## rutile GeO2 [P42/mnm]
PW91 results
computed band gap: 1.22 eV
experimental value: band gap 4.68 eV (rutile)

## Ga$_2$AlP$_3$ [I$\bar{4}$m2, no. 119], ε$_{biax}$ = -1.5% in the (001) plane
r2SCAN+D4 results
computed band gap: 1.74 eV

## SiC$_3$ [P$\bar{6}$m2, no. 187]
revPBE+D3(BJ) results
volume: 11.3 Å³ per atom

## hafnium titanate [Cm, no. 8], under uniaxial strain of +2% in the [010] direction
PBE results
longest distance from O to its first shell of neighbours: 2.358 Å
mean transverse strain: -0.520 %

## titanium dioxide [Pnma, no. 62]
Buckingham (force field) results
energy relative to the anatase structure: 242.8 meV/atom

## Y$_2$GaScN$_4$ [P3m1, no. 156], at p = 3 GPa
PBE results
lattice constant a: 3.721 Å
lattice constant c: 10.09 Å
density: 4.780 g/cm³
mean distance to the nearest neighbour: 2.094 Å

## germanium disulfide [Ibam, no. 72]
LDA results
remark: without LO-TO splitting
highest zone-center phonon frequency: 440 cm⁻¹

## Hf$_2$Si$_2$PI [P4mm, no. 99]
PET-OMat-S (machine-learned potential) results
shear modulus (Hill average): 51.30 GPa
Young's modulus (Hill average): 126.8 GPa
elastic constant C11: 191.2 GPa
elastic constant C12: 50.73 GPa
elastic constant C13: 55.81 GPa
elastic constant C33: 78.74 GPa

## Mg$_2$TiSiO$_6$ [R3, no. 146]
PBEsol results
computed band gap: 3.45 eV

## MgScAlO$_4$ [R3m, no. 160], ε$_{biax}$ = +1% in the (0001) plane
PBEsol results
volume: 11.0 Å³ per atom

## Sn$_2$CdZnO$_4$ [P4/mmm, no. 123]
PBE+D3(BJ) results
volume: 14.1 Å³ per atom

## HgCd2Te3 [P3m1], on the lattice of HgZn2Te3
PBEsol results
mean distance to the nearest neighbour: 2.691 Å
mean distance from the Cd site to its 4 nearest neighbours: 2.690 Å

## rutile tin dioxide [P4$_2$/mnm, no. 136], ε$_{biax}$ = +1.5% in the (001) plane
PW91 results
energy relative to the unstrained cell: 4.257 meV/atom
mean in-plane stress, positive in tension: 3.396 GPa

## Cd2HgS3 [I-4m2]
revPBE results
volume: 27.2 Å³ per atom

## ZrW2 [Fd-3m], -2.4% biaxial strain in the (001) plane
MACE-MPA-0 (machine-learned potential) results
energy relative to the unstrained cell: 21.64 meV/atom
mean in-plane stress, positive in tension: -7.768 GPa

## Cd$_4$Hg$_2$SSe$_5$ [P3m1, no. 156], ε$_{biax}$ = +0.8% in the (11$\bar{2}$0) plane
PBE+D3(BJ) results
energy relative to the unstrained cell: 0.539 meV/atom
mean in-plane stress, positive in tension: 0.482 GPa

## GaAlSb$_2$ [F$\bar{4}$3m, no. 216]
PBEsol results
volume: 29.0 Å³ per atom

## Hf$_3$TaS$_6$Se$_2$, sheet, isotropic in-plane strain of +3%
PBE results
work function: 5.26 eV

## V$_{12}$AlSn$_3$ [Pmmm, no. 47], at p = 20 GPa
r2SCAN+rVV10 results
computed band gap: 0.00 eV

## In3PAs2 [I-4m2]
r2SCAN results
remark: doubtful: it includes the strain energy of another functional's geometry
formation energy: -0.39 eV per atom

## PbGeSi2O8 [C2]
HSE06@PBE results
computed smallest direct gap: 3.728 eV

## palladium [Cmcm, no. 63]
MACE-MPA-0 (machine-learned potential) results
energy relative to the fcc structure: 148.0 meV/atom

## Tl$_2$CrMnCl$_6$ [P4/mmm, no. 123], under uniaxial strain of -2% in the [100] direction
PET-OMat-S (machine-learned potential) results
energy relative to the unstrained cell: 1.422 meV/atom
uniaxial stress, positive in tension: -0.925 GPa

## γ-titanium aluminide
WC results
density of states within about 0.2 eV of the Fermi level: 0.902 states/eV per atom
mean Fermi velocity: 3.682 10⁵ m/s

## Na$_2$MgSn [P6$_3$/mmc, no. 194], under uniaxial strain of -1% in the [0001] direction
PBEsol results
volume: 26.9 Å³ per atom
experimental value: unstrained Na2MgSn (P63/mmc): volume 27.85 Å³/atom (293 K, diffraction)

## tetragonal SrTiO3 [I4/mcm], +2% uniaxial strain along [001], other dimensions held
rigid-ion Morse (force field) results
remark: doubtful
lowest optical phonon at the zone centre (negative if imaginary): 111.1 cm⁻¹

## strontium zirconate [P4/mbm, no. 127]
r2SCAN results
transverse speed of sound in a polycrystal: 4.274 km/s
elastic Debye temperature: 585.6 K

## NaBaZrBiO6 [F-43m], on the lattice of NaBaZrNbO6
LDA results
mean distance to the nearest neighbour: 2.188 Å
mean distance from the Bi site to its 6 nearest neighbours: 2.033 Å

## SnSi5 [I-4m2]
PET-OMat-S (machine-learned potential) results
elastic constant C44: 56.69 GPa

## CrZnTe2 [R-3m]
PBEsol results
remark: not the ground state
net magnetic moment: 0.85 μB per atom

## rock-salt TiN [Fm-3m]
PBE results
density of states within about 0.2 eV of the Fermi level: 0.424 states/eV per atom
mean Fermi velocity: 7.035 10⁵ m/s
shear modulus (Hill average): 185.0 GPa
Young's modulus (Hill average): 453.5 GPa
elastic constant C11: 571.1 GPa
elastic constant C12: 128.0 GPa
experimental value: shear modulus 176.2 GPa, Young's modulus 440 GPa, C11 631 GPa (cubic), C12 165 GPa (cubic)

## Tl$_4$AgScH$_8$ [Cmmm, no. 65]
LDA results
density of states within about 0.4 eV of the Fermi level: 0.256 states/eV per atom